First-principles data

- Hf3S5Se (R3), sheet, 2 layers: PBE+D3(BJ) harmonic average of the effective mass of holes over crystal directions 0.250 m_e
- monoclinic Ba2 In1 Te5 Y1 (P2_1), Te-site Sb (Sb(Te)) (next to 2 Y), sublattice concentration 1/20: PBE net spin magnetisation per cell 1 μB, maximum atom-resolved spin moment 0.305 μB
- hexagonal Be3 O4 Sr1 (P-62c), Sr-site Ba (Ba(Sr)), sublattice concentration 1/6: PBE a 4.637 angstrom, unit-cell edge length c 9.050 angstrom, mean distance between the dopant and its 17 nearest neighbours 2.929 angstrom, relative change in mean atomic volume 1.049 %
- orthorhombic Si8 V1 W3 (Immm): PBE a 4.535 angstrom, b lattice parameter 7.859 angstrom, unit-cell edge length c 9.073 angstrom, density ρ 8.496 g/cc, average distance from each atom to its closest neighbor 2.586 angstrom, minimum atomic pair distance r_min 2.569 angstrom
- orthorhombic C2 Ge2 Si3 Sn1 (Pmm2), Ge-site Bi (Bi(Ge)) (2-fold site), ε_biaxial = +3%, strain plane (001) in the ordered-cell basis, Bi doping level 12.5%: PBEsol density of states N(E) averaged over approximately EF ± 0.4 eV 0.223 states/eV per atom
- orthorhombic Mg1 O2 Zn1 (Pmn2_1), (1 0 0) slab, 6.5 Å slab: HSE06@PBE calculated lowest direct band-gap energy E_dir 4.013 eV; vs experiment: Mg1 O2 Zn1 (alloy, P63mc): band gap = 4.5 eV (film)
- Li2AuP (P63/mmc), (0001) surface, 11.7 Å film: r2SCAN+SOC density of states N(E) averaged over approximately EF ± 0.2 eV 0.081 states/eV per atom
- Sc2InY2N5 (Immm), (010) surface, 7.0 Å film: PBEsol E_vac − E_CBM 3.06 eV
- rhombohedral Ge1 Mg2 O6 Sn1 (R3): rigid-ion Morse (force field) K0 175 GPa
- rock salt indium(III) nitride: PBEsol volume per atom 12.5 Å^3/atom; vs experiment: InN (P63mc): volume = 15.39 Å³/atom (diffraction)
- orthorhombic N5 Sc4 Y1 (Immm), neutral N vacancy (V(N)) (site 3 of 3), supercell size: 30 atoms, reference: pure elements: PBE defect formation energy 3.16 eV
- cubic Be1 Co2 Si1 (Fm-3m), neutral Be vacancy (V(Be)), supercell size: 32 atoms, reference: pure elements: PBEsol defect formation energy 1.29 eV